Computed values

PBEsol run on trigonal Au2CdLaZn2 in P-3m1, +1.5% uniaxial deformation along [11-20] finished: volume per atom = 20.1 Å³/atom
rVV10 run on wurtzite AlAs in P63mc, -1% uniaxial strain along [0001] finished: volume per atom = 23.8 Å³/atom; vs experiment: unstrained AlAs (F-43m): volume = 22.67 Å³/atom (diffraction)
PET-OMAD-S (machine-learned potential) run on cubic AgSbSn in F-43m finished: volume per atom = 25.4 Å³/atom
MACE-MPA-0 (machine-learned potential) run on tetragonal calcium metaborate in I4/m finished: volume per atom = 10.5 Å³/atom; vs experiment: CaB2O4 (Pccn): volume = 10.35 Å³/atom (diffraction)